* K₂AgCuO₄ in Immm: HSE06 computed E_gap 2.71 eV
* monoclinic SiAs in C2/m: HSE06 computed E_gap 1.53 eV; vs lab value: band gap 1.45 eV (powder, diffuse reflectance)